HSE06@PBE predicts that Mg4AlNbO8 [I-4, no. 82] has a calculated smallest direct gap of 5.164 eV.
HSE06@PBE gives ordered InTe0.375Se0.375S0.25 [P3m1, no. 156] (+2.4% [1-100] uniaxial strain) (remark: doubtful: the gap is so narrow that the bands may be crossed or inverted) a calculated smallest direct gap of 0.080 eV.
r2SCAN predicts that vacancy-ordered double perovskite potassium hexachlorotitanate (+1.6% [110] uniaxial strain) has a calculated smallest direct gap of 2.402 eV.
HSE06+SOC gives LiInCl2 [R-3m] (at 9 GPa) a calculated smallest direct gap of 1.994 eV.
PBEsol predicts that LiInSe2 (lithium indium diselenide) [R-3m, no. 166] has a calculated smallest direct gap of 1.023 eV. Experiment gives LiInSe2 (Pna21) a band gap of 2.85 eV.
GFN1-xTB (tight binding) gives PbSi4C5 [I-4, no. 82] a calculated smallest direct gap of 2.556 eV.
r2SCAN predicts that ordered MoSe0.5Te1.5 [P3m1, no. 156] (+1% [0001] uniaxial strain) has a calculated smallest direct gap of 0.758 eV.
PBEsol predicts that TiSiC2 [P63mc, no. 186] has a calculated smallest direct gap of 1.004 eV.
GW (G0W0 from PBE) predicts that ordered Sn0.5Si0.5O2 [Cmmm, no. 65] (biaxial ε∥ = +2.4%, (010) plane) has a calculated smallest direct gap of 3.407 eV.
GLLB-SC predicts that ordered AlSb0.75P0.25 [P-43m, no. 215] (+1% [111] uniaxial strain) has a calculated smallest direct gap of 1.674 eV.
HSE06@PBE gives ordered SnS0.5Se1.5 [P3m1, no. 156] a calculated smallest direct gap of 1.601 eV.
PBE gives Y2ScInN4 [Pmmm] (+6.75% shear strain between [100] and [010]) a calculated smallest direct gap of 0.463 eV.
PBE0@PBE predicts that ordered GaP0.5As0.5 [P3m1, no. 156] (biaxial ε∥ = +1.5%, (0001) plane) has a calculated smallest direct gap of 2.034 eV. In the lab, GaP0.5As0.5 (alloy, F-43m) shows a smallest direct gap of 2.04 eV (polycrystal, 1e+17 carriers per cm³, 300 K, electroreflectance).
GFN1-xTB (tight binding) gives ordered MoS1.5Se0.5 [P3m1, no. 156] (remark: doubtful: it relaxed to a cell whose proportions differ from the given one's by over 8%) a calculated smallest direct gap of 0.937 eV.
vdW-DF-cx gives ordered MnSe0.25Te0.75 [Pmm2, no. 25] (+3.6% shear, axes [100] and [001]) a calculated smallest direct gap of 0.713 eV.
PBE0@PBE predicts that ordered Mg0.5Zn0.5SiN2 [P21, no. 4] (-0.8% [100] uniaxial strain) has a calculated smallest direct gap of 6.260 eV.
HSE06 gives Ga3B5N6P2 [P3m1, no. 156] a calculated smallest direct gap of 0.380 eV.
PBE0@PBE predicts that ordered Al0.5Ga0.5N [P3m1, no. 156] (-1.5% [1-100] uniaxial strain) has a calculated smallest direct gap of 4.613 eV.
HSE06 gives ordered InP0.5As0.5 [P-4m2, no. 115] (uniaxially strained by +2% along [001], zero transverse strain) a calculated smallest direct gap of 0.558 eV.
PBE gives NaBiTi2O6 [C2/m] (-2% biaxial strain in the (100) plane) a calculated smallest direct gap of 2.869 eV. In the lab, unstrained Bi0.5Na0.5TiO3 (rhombohedral perovskite, R3c) shows a band gap of 3.3 eV.
HSE06@PBE gives ordered LiTa0.5Nb0.5O3 [R3, no. 146] (biaxial ε∥ = +0.75%, (11-20) plane) a calculated smallest direct gap of 5.436 eV.
PBEsol0 gives diamond (carbon) (biaxial ε∥ = +1.2%, (001) plane) a calculated smallest direct gap of 7.372 eV. Experimentally, C (Fd-3m) has a smallest direct gap of 7.06 eV (extrapolated to 0 K, by spectroscopic ellipsometry, on type IIa diamond, or 7.14 eV by another analysis of the spectra).
GW (G0W0 from PBE) gives CaSnO3 (calcium stannate) [R3m, no. 160] a calculated smallest direct gap of 4.604 eV.
HSE06@PBE predicts that Li4AlGa3O8 [P1] (-2.4% biaxial strain in the (001) plane) has a calculated smallest direct gap of 5.501 eV.
WC gives WO3 [Pm-3m] (-3% biaxial strain in the (110) plane, other dimensions held) a calculated smallest direct gap of 1.552 eV. When unstrained WO3 (P21/c) is measured, the smallest direct gap is 3.5 eV (direct optical gap, photoelectrochemical).
HSE06@PBE predicts that Y2NBr3 [Ibam, no. 72] (under an applied pressure of 3 GPa) has a calculated smallest direct gap of 4.320 eV.
HSE06@PBE gives InSbOF5 [C2/m, no. 12] (+6.75% shear, axes [001] and [010]) a calculated smallest direct gap of 1.816 eV.
HSE06 predicts that CuCl [F-43m] (on the lattice of CuBr) has a calculated smallest direct gap of 2.206 eV. Experimentally, unstrained CuCl (F-43m) has a band gap of 3.4 eV.
HSE06@PBE gives ordered Sn0.5Ge0.25Si0.25O2 [C2, no. 5] a calculated smallest direct gap of 4.449 eV.
PBEsol+D3(BJ) gives Li3Ag2F5 [Immm, no. 71] (biaxial ε∥ = +1.6%, (001) plane) a calculated smallest direct gap of 1.264 eV.
HSE06@PBE gives ordered In0.4Ga0.2Al0.4Sb [Cm, no. 8] a calculated smallest direct gap of 1.003 eV.
HSE06@PBE gives Zn2SSe [P3m1] (+2.4% biaxial strain in the (0001) plane, other dimensions held) a calculated smallest direct gap of 2.413 eV.